First-principles data

Crystal, Symmetry, System, experiment, Theory, Remark, Result
rhombohedral Li₂TaSbO₆, #148, "(112̄0) surface, film 10.3 angstroms in thickness", -, HSE06@PBE, -, theoretical min. direct gap 4.072 eV
TaSnS4, P2/m, -, -, rev-vdW-DF2, -, average DOS within approximately ±0.2 eV of the Fermi level 0.422 states/eV per atom
rhombohedral GeSe, R3m, -, GeSe (Pnma): volume 22.91 Å³/atom (diffraction), rev-vdW-DF2, -, atomic volume 23.0 A^3/atom
tetragonal SnSi₂, #141, "(100) surface, H-terminated 8.2 Å slab", -, DFT (PBEsol), -, E_vac − E_CBM 3.75 eV
rhombohedral TiHfCN, #160, "neutral N vacancy, 28-atom supercell, elemental reference states", -, optB88-vdW, doubtful: it includes the strain energy of another functional's geometry, ΔE_f 3.42 eV
rhombohedral LaAlFe₂O₆, #155, -, -, WC, doubtful: it includes the strain energy of another functional's geometry, formation energy -2.08 eV/atom
trigonal Bi₃Te₂S, #164, "neutral antisite S on the Bi sublattice (next to 3 S), 36-site supercell", -, PBE+D3(BJ), doubtful, total spin moment per cell 0.224 μB; largest on-site spin moment 0.019 μB
CoPt, -, "slab model of the (110) surface, ~11 Å thick", -, DFT (PBEsol), -, average DOS within approximately ±0.2 eV of the Fermi level 1.280 states/eV per atom; largest on-site spin moment 1.994 μB
monoclinic PdNiSi₂, #11, "Au dopant on a Pd site, 1 of 8 replaced", -, PET-OMAD-S (machine-learned potential), -, ΔE_sub 1.29 eV
C15 ScNi₂, -, "Cu dopant on a Ni site, 1 of 16 replaced", -, rVV10, doubtful: it includes the strain energy of another functional's geometry, ΔE_sub 0.43 eV
Pb2SSe, P4/mmm, "(110) surface, 6.1 Å film", -, DFT (PBE), -, E_vac − E_VBM 4.46 eV
Na3LiI4, R-3m, -, -, WC, -, theoretical min. direct gap 3.739 eV